First-principles data

## orthorhombic In2O3 (space group No. 62)
r2SCAN results
average volume per atom: 12.4 Å³ per atom
experimental value: In2O3 (R-3c): volume 12.61 Å³/atom (diffraction)

## CsPt2Sn3 (space group P-3m1)
r2SCAN results
modulus of elasticity in shear: 15 GPa
elastic modulus (E): 41 GPa

## tetragonal ScZrIr2(111) surface (space group No. 123)
r2SCAN results
work function Φ: 3.98 eV

## trigonal Cu2TiTeS2 (space group No. 164)
r2SCAN results
remark: the magnetic order is undecided
site magnetic moment (max.): 0.63 Bohr magnetons
magnetisation μ0M: 0.08 T
Fermi-level spin polarization magnitude: 74 %
magnetic energy difference ΔE = E_other − EFM (lowest-energy other order): 0.0 meV per magnetic atom